| Compound | Space group | Functional | Calculated bandgap energy [eV] | measured |
|---|---|---|---|---|
| ordered In0.25Ga0.75N | R3m, rhombohedral | DFT-HSE06 | 1.8 | In0.25Ga0.75N (alloy, wurtzite, P63mc): band gap 2.71 eV (film, spectroscopic ellipsometry) |
| SrCa2Sb2 | P-3m1 | DD-r²SCANH | 2.1 | - |